Calculations on InGaP2 [Pmc21, orthorhombic] (m/n superlattice, m = 1, n = 1) with PBEsol yield an electron effective mass m* of 0.06 m_e. In experiments on InGaP2 (alloy, F-43m), the electron mass is 0.092 m_e (film, optically detected cyclotron resonance). With PBEsol, we obtain for TaNbSi2C4 [P3m1, trigonal] (m/n superlattice, m = 1, n = 1) a ρ of 6.459 g/cm^3, an average nearest-neighbor distance ⟨dNN⟩ of 1.954 Å, a lattice parameter along the a axis of 3.187 Å, a lattice parameter c of 11.05 Å, an average nearest-neighbor distance around Nb (CN = 4) of 2.074 Å and an average nearest-neighbor distance around Ta (CN = 4) of 2.065 Å. With r2SCAN+D3(BJ), we obtain for a two-dimensional structure of SnZnTe2 (2L, parallel, top-layer Te over bottom-layer Zn) a bilayer binding energy of 0.257 J/m2. Calculations on Mo2W2S4Se3Te [Pm, monoclinic] (m/n superlattice, m = 2, n = 2) with HSE06@PBE yield a computed band-gap energy of 1.04 eV. Calculations on a two-dimensional structure of LaLuGeI2 (180°-twisted bilayer, I-on-Ge stacking) with HSE06 (remark: doubtful: the run may have ended in a false, metastable or unconverged electronic or spin state) yield an ionization potential (IP) of 4.33 eV. With PBE, we obtain for CoNiGe4 [P4/mmm, tetragonal] an E_f of -0.16 eV per atom. Calculations on MoWO6 [P4mm, tetragonal] (m/n superlattice, m = 1, n = 1) with PBE (remark: doubtful: it includes the strain energy of another functional's geometry) yield an E_f of -2.03 eV per atom. With LDA, we obtain for ZrClF [P63/mmc, hexagonal] a volume of 21.3 Å³/atom. With LDA, we obtain for a two-dimensional structure of GaSe (remark: doubtful: it includes the strain energy of another functional's geometry) an E_f of -0.50 eV per atom. With revPBE, we obtain for MgZnSi2O6 [Cm, monoclinic] (m/n superlattice, m = 1, n = 1) a volume of 10.0 Å³/atom. Calculations on PbSnSTe [R3m, rhombohedral] with PBEsol yield a lattice parameter along the a axis of 4.311 Å, a lattice parameter c of 21.03 Å, a ρ of 7.148 g/cm^3, an average nearest-neighbor distance ⟨dNN⟩ of 2.975 Å and an average nearest-neighbor distance around Te (CN = 6) of 3.158 Å. With PBE, we obtain for NiAgCu2 [P4/mmm, tetragonal] (remark: doubtful: it includes the strain energy of another functional's geometry) an E_f of 0.15 eV per atom.